First-principles data

Formula  Symmetry  System  Theory  Calculated band-gap energy [eV]  measured
Ta₂IrAl₅  C2/m  under uniaxial strain of +3.6% in the [010] direction, other dimensions fixed  HSE06  0.00  -
H₂V₂O₅  C2/m  -  PBEsol  0.00  H2V2O5 (C2/m): optical gap = 1.2 eV (nanostructure, absorption onset from reflectance)